DFT results

Ni8Sn (space group I4/mmm) by PET-OMat-S (machine-learned potential) -> volume per atom 11.7 A^3/atom
Au2AsPS8 (space group C2) by vdW-DF2 -> volume per atom 25.9 A^3/atom
AlTlZnS3Te (space group P1) by PET-OMat-S (machine-learned potential) -> volume per atom 26.0 A^3/atom
RhPtNiAl3 (space group P3m1), -4.5% biaxial strain in the (0001) plane by MACE-MPA-0 (machine-learned potential) -> volume per atom 13.0 A^3/atom
GaSeCl (space group P2_1/m) by DFT (LDA) -> volume per atom 24.3 A^3/atom
ZrAgGa (space group C2/m) by DFT-r2SCAN -> volume per atom 18.4 A^3/atom
PbAg2SrCl6 (space group R-3), uniaxial strain ∥ [1-100]: +1.5% by DFT-PBEsol -> volume per atom 28.3 A^3/atom
hexagonal Sb2Te (space group P-3m1), +0.8% uniaxial strain along [1-100] by rVV10 -> volume per atom 33.7 A^3/atom
Bi3SbS4Br4 (space group P1), -1.2% equibiaxial strain in (100) by HSE06+D3(BJ) -> volume per atom 25.9 A^3/atom
Pb4SSe2Te (space group R3m) by DFT-HSE06 -> volume per atom 29.9 A^3/atom
SnCuZr4C2 (space group P-6m2) by r²SCAN+D3(BJ)+SOC -> volume per atom 16.8 A^3/atom
YLaCa4Se6 (space group C2/m) by DFT-r2SCAN -> volume per atom 26.0 A^3/atom
Al2GaBN4 (space group I-42m), 3 GPa by PET-MAD-S 1.6 (machine-learned potential) -> volume per atom 9.2 A^3/atom
V3ZrC4 (space group Pmmm) by OFR2 -> volume per atom 9.9 A^3/atom
VTa2B4 (space group Immm) by PET-OMAD-S (machine-learned potential) -> volume per atom 9.7 A^3/atom
PbAlBHfSe6 (space group R3) by DFT-PBEsol -> volume per atom 25.1 A^3/atom
Cu2GeSTe2 (space group Imm2), uniaxial strain ∥ [001]: +3% by r²SCAN+D3(BJ)-ATM+SOC -> volume per atom 23.6 A^3/atom
AlInSrSe4 (space group P4/nbm) by r²SCAN+D3(BJ)-ATM -> volume per atom 28.4 A^3/atom
Al2InIr3 (space group P4/mmm) by PET-OMat-S (machine-learned potential) -> volume per atom 14.9 A^3/atom
ZrHf3CN3 (space group Pm-3m) by SevenNet-l3i5 (machine-learned potential) -> volume per atom 12.0 A^3/atom
PbSn3Mo4O16 (space group R3) by DFT-HSE06 -> volume per atom 17.9 A^3/atom
AlCdCuSe3 (space group Cm) by DFT-PBEsol -> volume per atom 23.4 A^3/atom
Cs2PtCl2Br2 (space group Pmm2), -2% biaxial strain in the (001) plane by DFT-HSE06 -> volume per atom 40.0 A^3/atom
Al3BN4 (space group P-43m) by DFT-r2SCAN -> volume per atom 9.2 A^3/atom
CaClI (space group C2/m), -1.5% uniaxial strain along [001] by HSE06+D3 -> volume per atom 35.6 A^3/atom
Ir6TiHfSc4 (space group C2/m), -0.5% equibiaxial strain in (100) by DFT-PBEsol -> volume per atom 16.0 A^3/atom
CaZnGa2Al (space group I-4m2), +3% biaxial strain in the (001) plane by BLYP -> volume per atom 21.8 A^3/atom
AlGa4As3Sb2 (space group R3m), -1.2% equibiaxial strain in (10-10) by DFT-PBEsol -> volume per atom 24.6 A^3/atom
CsCl-type ruthenium aluminide, -1.5% equibiaxial strain in (110) by DFT-PBEsol -> volume per atom 12.9 A^3/atom; vs expt.: unstrained RuAl (Pm-3m): volume = 13.39 Å³/atom (diffraction)
Sc2SnAs (space group R-3m) by HISS -> volume per atom 22.5 A^3/atom
V2S3 (vanadium(III) sulfide) (space group R-3c), 4 GPa by DFT (LDA) -> volume per atom 14.3 A^3/atom
CuRu2Hf3 (space group P4/mmm) by DFT-r2SCAN -> volume per atom 16.8 A^3/atom